| Compound | Space group | System | Functional | Atomic volume [Å3/atom] | experiment |
|---|---|---|---|---|---|
| W4S3Se5 | Cm | Cm order with 45% unlike pairs | r2SCAN+D3(BJ) | 19.6 | - |
| wurtzite magnesium oxide | P6<sub>3</sub>mc | - | rSCAN | 11.7 | MgO (Fm-3m): volume 9.33 Å³/atom (298 K, diffraction) |
| strontium germanate (SrGeO<sub>3</sub>) | R32 | - | MACE-MPA-0+D3(BJ) (machine-learned potential) | 13.0 | SrGeO3 (C2/c): volume 15.91 Å³/atom (293 K, diffraction) |
| SnSiO<sub>4</sub> | P2<sub>1</sub> | - | PBEsol | 18.0 | - |